Compound  Space group  System  Functional  Remark  Result  lab value
Cd2 Sb2 Sr1  P3̄m1, no. 164  -  r2SCAN-L  -  enthalpy of formation -0.61 eV atom⁻¹  -
ferroelectric lithium metatantalate  R3c, no. 161  at the r2SCAN geometry  CAM-B3LYP  -  calculated smallest direct gap 8.59 eV  smallest direct gap = 4.9 eV (298 K)
Na₃Li(SO₄)₂·6H₂O  R3c, no. 161  -  B3LYP  -  B0 30 GPa  -
galena (lead sulphide)  -  -  MACE-MPA-0 (a learned potential that was trained on PBE), at its own relaxed structure and not DFT's  -  enthalpy of formation -0.54 eV atom⁻¹  formation enthalpy = -98.6 kJ/mol (B1, 298.15 K)
O3-LiVO₂  -  -  HSEsol  -  calculated smallest direct gap 2.82 eV  -
Gd1 H2 N1 O5  P2₁, no. 4  after r2SCAN+rVV10 structural relaxation  r2SCANh  -  calculated band gap 5.15 eV  -
molybdenum(II) iodide  Cmce, no. 64  -  optB86b-vdW  -  spin contribution to the Mo magnetic moment 0.00 μB  -
L12 scandium trialuminide  -  -  PET-OMat, Reuss's bound at 300 K, on a structure that the potential relaxed and DFT didn't  -  B0 82 GPa  bulk modulus = 99 GPa (L1_2, 298 K)
Eu1 K1 S4 Si1  P2₁, no. 4  -  vdW-DF3-opt2  -  spin contribution to the Eu magnetic moment 6.38 μB  -
fcc copper  -  -  DFT (PBE)  -  second-order elastic constant C33 177 GPa; second-order elastic constant C44 79.1 GPa; second-order elastic constant C66 79.1 GPa  C44 = 75.3 GPa, C66 = 75.2 GPa (single crystal)
Ge1 Ir1  Pnma, no. 62  -  HSEsol  -  a 5.565 Å; lattice parameter b 3.443 Å; unit cell dimension c 6.290 Å  a = 5.6, b = 3.494, c = 6.287 Å (295 K, powder X-ray diffraction, on the paper's own axes)
thiospinel manganese thiochromite  -  -  MS2  -  enthalpy of formation -1.00 eV atom⁻¹  -
diaspore (aluminum oxide hydroxide)  -  -  vdW-DF-cx  -  B0 157 GPa  bulk modulus = 145.3 GPa (ultrasonics by Haussühl)
zinc blende cadmium(II) selenide  F4̄3m, no. 216  -  DFT (PBEsol)  -  G_iso 15.4 GPa; isotropic modulus of elasticity E 42.1 GPa; Poisson's ratio of a randomly oriented polycrystal 0.365; second-order elastic constant C11 63.8 GPa; second-order elastic constant C12 46.2 GPa; second-order elastic constant C13 46.2 GPa  CdSe (F-43m): Young's modulus = 53 GPa (film, on GaSb (211)B substrate, nanoindentation); CdSe (P63mc): shear modulus = 15 GPa (polycrystal, 298 K), Poisson's ratio = 0.37
B1 calcium monoselenide  -  -  DFT (PBE)  -  enthalpy of formation -2.03 eV atom⁻¹  formation enthalpy = -368.2 kJ/mol (single crystal, 298 K)
Zn3As2  P42/nmc  on the r2SCAN structure  G₀W₀@HSE06  -  calculated smallest direct gap 0.80 eV  Zn3As2 (I41/acd): band gap = 1.0 eV
wurtz-stannite Cu₂CdSiS₄  -  -  hybrid DFT (HSE06)  -  a 7.642 Å; lattice parameter b 6.509 Å; unit cell dimension c 6.269 Å  a = 7.609, b = 6.481, c = 6.249 Å (single crystal, 296 K, single-crystal XRD, on the paper's own axes)
Ba1 S5 Sn2  Pccn, no. 56  -  hybrid DFT (HSE06)  -  mean atomic volume 26.1 Å³ per atom  volume = 25.21 Å³/atom (293 K, diffraction)
alpha-tin(II) selenide  Pnma, no. 62  -  revPBE  -  second-order elastic constant C33 18.2 GPa; second-order elastic constant C44 21.0 GPa; second-order elastic constant C66 7.9 GPa  -
Cd1 Ge2 Na2 Se6  Cc, no. 9  after r2SCAN+rVV10 structural relaxation  G₀W₀@r2SCAN  -  calculated smallest direct gap 3.00 eV  -
brown phase BaNd₂CuO₅  -  r2SCAN+D3 geometry  hybrid DFT (HSE06)  on the structure from r²SCAN+D3, of the electrons alone, at long wavelengths  real part of the refractive index 2.11; birefringence Δn 0.0229  -
red bronze KMo₃O₉  C2/m, no. 12  -  DFT (r2SCAN)  -  a 14.592 Å; lattice parameter b 7.662 Å; interaxial angle β 92.53 °  -
strontium hafnium oxide  Pnma, no. 62  at the r2SCAN geometry  LC-ωPBE  -  calculated smallest direct gap 11.34 eV  SrHfO3 (Pnma): band gap = 6.1 eV (film, spectroscopic ellipsometry)
filled skutterudite CeFe4P12  Im-3  on the r2SCAN structure  r2SCANh  -  calculated band gap 1.14 eV  band gap = 0.15 eV (optical spectroscopy)
α-cadmium(II) sulfate  -  -  r2SCAN+rVV10  -  mean atomic volume 12.0 Å³ per atom  volume = 12.12 Å³/atom (diffraction)
rock salt caesium hydride  Fm3̄m, no. 225  -  HSE06+D3  -  enthalpy of formation -0.28 eV atom⁻¹  formation enthalpy = -11.92 kcal/mol (NaCl type)
infinite-layer LaNiO₂  -  -  BLYP  -  G_iso 53.7 GPa; isotropic modulus of elasticity E 142 GPa; Poisson's ratio of a randomly oriented polycrystal 0.323; second-order elastic constant C11 251 GPa; second-order elastic constant C12 126 GPa; second-order elastic constant C13 58.6 GPa  -
As2 In2 Sr1  P6₃/mmc, no. 194  -  r2SCANh  -  calculated smallest direct gap 0.42 eV  -
L12 ScRh₃  -  -  HSEsol  -  enthalpy of formation -0.76 eV atom⁻¹  formation enthalpy = -207 kJ/mol (give or take 0.015, by direct synthesis calorimetry)
neodymium orthovanadate  I4₁/amd, no. 141  -  revPBE+D3  the highest of several in any direction  LO phonon frequency at Γ 927 1/cm  -
alpha-sodium trioxovanadate(V)  -  -  r2SCAN0  -  calculated smallest direct gap 6.14 eV  band gap = 3.1 eV (powder, 295 K, diffuse reflectance)
rock salt tin monotelluride  -  -  r2SCAN+D3  -  B0 46 GPa  bulk modulus = 42 GPa (rock-salt)